DFT results

optB88-vdW gives GaAlAsSb (P3m1) (remark: without LO-TO splitting) a highest Γ-point phonon frequency of 311 cm^-1.

revPBE gives GeSi<sub>7</sub> (P-4m2, tetragonal) ((001) in-plane biaxial strain of -3%) (remark: without LO-TO splitting) a highest Γ-point phonon frequency of 511 cm^-1.

MACE-MPA-0+D3(BJ) (machine-learned potential) predicts that trigonal Cd₂AsBr (P3m1) ((0001) biaxial strain, ε = +1%) (remark: without LO-TO splitting) has a highest Γ-point phonon frequency of 204 cm^-1.

PET-OMat-S (machine-learned potential) predicts that MoWO<sub>5</sub> (I4mm, tetragonal) (remark: without LO-TO splitting) has a highest Γ-point phonon frequency of 936 cm^-1.

DFT (LDA) gives NiCuAl<sub>2</sub> (Cmmm, orthorhombic) (remark: without LO-TO splitting) a highest Γ-point phonon frequency of 408 cm^-1.

PET-OMAD-S (machine-learned potential) predicts that AuCuSn2 (C2/m) (remark: without LO-TO splitting) has a highest Γ-point phonon frequency of 214 cm^-1.

DFT-PBE gives CuYS<sub>2</sub> (I-42d, tetragonal) (remark: without LO-TO splitting) a highest Γ-point phonon frequency of 307 cm^-1.

SevenNet-l3i5 (machine-learned potential) predicts that Cu4ScGa3O8 (P-3m1) (remark: without LO-TO splitting) has a highest Γ-point phonon frequency of 723 cm^-1.

DFT (LDA) predicts that GaAs (gallium monoarsenide) (+1.6% uniaxial deformation along [110], cell otherwise fixed) (remark: without LO-TO splitting) has a highest Γ-point phonon frequency of 269 cm^-1. Experiment gives unstrained GaAs (F-43m) a highest zone-centre phonon of 269 cm⁻¹ (far-infrared ellipsometry).

MACE-MPA-0 (machine-learned potential) gives CsCl-type SiRu (Pm-3m) (remark: without LO-TO splitting) a highest Γ-point phonon frequency of 244 cm^-1.

PW91 gives InN (indium mononitride) (remark: without LO-TO splitting) a highest Γ-point phonon frequency of 528 cm^-1. Experiment gives InN (F-43m) a highest zone-centre phonon of 457 cm⁻¹ (film, Raman scattering).

SevenNet-0 (machine-learned potential) gives a nanosheet of GeSb<sub>2</sub>S<sub>4</sub> (remark: without LO-TO splitting) a highest Γ-point phonon frequency of 281 cm^-1.

DFT-PBEsol gives FeRu (P4/mmm) (-0.5% uniaxial strain along [100]) (remark: doubtful; without LO-TO splitting) a highest Γ-point phonon frequency of 167 cm^-1.

MACE-MPA-0+D3(BJ) (machine-learned potential) predicts that TiF<sub>2</sub>Br<sub>2</sub> (Cmmm, orthorhombic) ((010) in-plane biaxial strain of +1.6%) (remark: without LO-TO splitting) has a highest Γ-point phonon frequency of 347 cm^-1.

MACE-MPA-0 (machine-learned potential) gives Fe<sub>3</sub>O<sub>5</sub> (Amm2, orthorhombic) (remark: doubtful; without LO-TO splitting) a highest Γ-point phonon frequency of 511 cm^-1.

WC predicts that L12 TiAl3 (Pm-3m) (remark: without LO-TO splitting) has a highest Γ-point phonon frequency of 355 cm^-1.

DFT-r2SCAN predicts that MgCu2-type SrAl<sub>2</sub> (remark: without LO-TO splitting) has a highest Γ-point phonon frequency of 289 cm^-1.

DFT-r2SCAN predicts that AlB2-type zirconium boride (+3.6% uniaxial strain parallel to [11-20]) (remark: without LO-TO splitting) has a highest Γ-point phonon frequency of 766 cm^-1.

DFT-PBE predicts that vacancy-ordered double perovskite Rb2SnBr6 (Fm-3m) (on the lattice of Rb2SnCl6) (remark: without LO-TO splitting) has a highest Γ-point phonon frequency of 215 cm^-1.

DFT-PBE gives Ta<sub>2</sub>ZnSn (Pmmm, orthorhombic) ((001) in-plane biaxial strain of +1.6%) (remark: without LO-TO splitting) a highest Γ-point phonon frequency of 181 cm^-1.

MACE-MPA-0 (machine-learned potential) gives HfZr<sub>2</sub>SiO<sub>8</sub> (C222, orthorhombic) (remark: without LO-TO splitting) a highest Γ-point phonon frequency of 796 cm^-1.

MACE-MPA-0 (machine-learned potential) predicts that ScNiAs (F-43m) (remark: without LO-TO splitting) has a highest Γ-point phonon frequency of 259 cm^-1.

SevenNet-0 (machine-learned potential) predicts that Ba2SbTaO6 (P4/mmm) (remark: without LO-TO splitting) has a highest Γ-point phonon frequency of 564 cm^-1.

RPBE predicts that a nanosheet of TiTe<sub>2</sub> (titanium(IV) telluride) (remark: without LO-TO splitting) has a highest Γ-point phonon frequency of 255 cm^-1.